With HSE06@PBE, we obtain for AlNbO4 in Imm2 (+3% biaxial strain in the (001) plane) a theoretical E$_{g}$ (direct) of 5.728 eV. Calculations on Al5P3As2 in R3m with r2SCAN+D4 yield a theoretical E$_{g}$ (direct) of 2.735 eV. Calculations on Pb2SSe in P2/m (+2% biaxial strain in the (010) plane) with DFT-LDA (remark: doubtful: the gap is so narrow that the bands may be crossed or inverted) yield a theoretical E$_{g}$ (direct) of 0.187 eV. Measurements on unstrained PbS0.5Se0.5 (alloy, Fm-3m) find a band gap of 0.33 eV (300 K). With r2SCAN+rVV10, we obtain for ScAlN$_{2}$ in P3m1 a theoretical E$_{g}$ (direct) of 2.113 eV. Calculations on germanium disulfide (GeS$_{2}$) in P4$_{2}$/nmc with r2SCAN meta-GGA yield a theoretical E$_{g}$ (direct) of 1.645 eV. Calculations on PbSrF$_{4}$ in P4/nmm with HSE06@PBE yield a theoretical E$_{g}$ (direct) of 5.254 eV. With DFT-LDA, we obtain for monoclinic wolframite scandium niobate (+2% isotropic strain within the (001) plane) a theoretical E$_{g}$ (direct) of 3.517 eV. In the lab, ScNbO4 (P2/c) shows an optical gap of 4.8 eV (from a fit with excitons, not a Tauc plot, at room temperature, by diffuse reflectance, on a powder). Calculations on Ga$_{3}$PAs$_{2}$ in Cm with HSE06@PBE yield a theoretical E$_{g}$ (direct) of 1.346 eV.